First-principles data

DFT (LDA) gives Mg5O6Zn (No. 187) a mean atomic volume of 10.9 A^3/atom.
BEEF-vdW predicts that rutile O2V (No. 136) (-1% uniaxial strain along [110]) has a mean atomic volume of 10.0 A^3/atom. Experimentally, unstrained O2V (P42/mnm) has a volume of 9.77 Å³/atom (diffraction).
DFT-HSE06 predicts that ordered InP0.25As0.5Sb0.25 (No. 115) has a mean atomic volume of 29.3 A^3/atom.
MACE-MPA-0 (machine-learned potential) gives CaCdCu4 (No. 216) a mean atomic volume of 16.1 A^3/atom.
DFT-r2SCAN predicts that AsAuBa2 (No. 160) has a mean atomic volume of 38.2 A^3/atom.
DFT-r2SCAN predicts that In4S5Te (C2/m) has a mean atomic volume of 24.7 A^3/atom.
DFT (LDA) gives Sc3Sn (No. 194) a mean atomic volume of 21.2 A^3/atom.
TM gives MgLaScCd (F-43m) (+2% uniaxial strain along [100]) a mean atomic volume of 26.2 A^3/atom.
MACE-MPA-0 (machine-learned potential) predicts that HfVW2 (Cmmm) has a mean atomic volume of 16.8 A^3/atom.
DFT-r2SCAN predicts that Fe4ScTi (No. 216) (remark: doubtful) has a mean atomic volume of 14.0 A^3/atom.
SCAN+rVV10 gives rock-salt TiN (Fm-3m) (-2% biaxial strain in the (111) plane) a mean atomic volume of 9.2 A^3/atom. Experiment gives unstrained TiN (Fm-3m) a volume of 9.49 Å³/atom (diffraction).
rev-vdW-DF2 gives ordered W0.5Mo0.5S2 (No. 187) (+1.5% biaxial strain in the (0001) plane) a mean atomic volume of 18.4 A^3/atom.
MACE-MPA-0 (machine-learned potential) predicts that Ir2Li (No. 227) has a mean atomic volume of 16.0 A^3/atom.
DFT-r2SCAN gives GdLa2Pb9 (No. 164) a mean atomic volume of 29.8 A^3/atom.
DFT-HSE06 predicts that ordered AlP0.375As0.5Sb0.125 (No. 6) has a mean atomic volume of 22.7 A^3/atom.
DFT (LDA) gives Cu2CdGeS4 (I-42m) a mean atomic volume of 18.7 A^3/atom. In the lab, Cu2CdGeS4 (Pmn21) shows a volume of 19.85 Å³/atom (diffraction).
r2SCAN-L gives BaPbSe3 (No. 12) a mean atomic volume of 34.8 A^3/atom.
MACE-MPA-0 (machine-learned potential) gives LaAgZn2 (R3m) a mean atomic volume of 22.3 A^3/atom.
r2SCAN+rVV10 gives Cr6S (No. 162) a mean atomic volume of 12.1 A^3/atom.
DFT (LDA) predicts that ZnZr3 (No. 223) has a mean atomic volume of 19.2 A^3/atom.
DFT-r2SCAN predicts that SnGeSi (Imm2) has a mean atomic volume of 21.4 A^3/atom.
MACE-MPA-0+D3(BJ) (machine-learned potential) predicts that ordered AlTe0.5Se0.5 (No. 160) has a mean atomic volume of 27.2 A^3/atom.
PET-OMat-S (machine-learned potential) predicts that AgAl2MgPt2Zr3 (No. 38) has a mean atomic volume of 18.6 A^3/atom.
DFT-PBEsol predicts that ordered Sc0.75Ga0.25N (No. 47) (+2.4% biaxial strain in the (010) plane) has a mean atomic volume of 11.1 A^3/atom.
DFT-r2SCAN gives CMo2NTa2 (No. 44) a mean atomic volume of 12.7 A^3/atom.
DFT-r2SCAN predicts that AlNaS4Zn2 (No. 121) has a mean atomic volume of 21.1 A^3/atom.
PET-OMAD-S+D3(BJ) (machine-learned potential) predicts that Cd2Zn3STe4 (R3m) has a mean atomic volume of 27.5 A^3/atom.
DFT-r2SCAN gives Mg2O4Pb (No. 227) a mean atomic volume of 11.9 A^3/atom.
DFT-HSE06 predicts that Fe2PdPt (No. 123) (+1.6% biaxial strain in the (001) plane) has a mean atomic volume of 14.4 A^3/atom.
DFT-PBEsol gives FeGe3Rh4 (No. 123) a mean atomic volume of 13.7 A^3/atom.
DFT (LDA) gives C4HfNbTi2 (No. 99) a mean atomic volume of 10.6 A^3/atom.
SOGGA gives Be4HgSSe4 (No. 160) a mean atomic volume of 18.2 A^3/atom.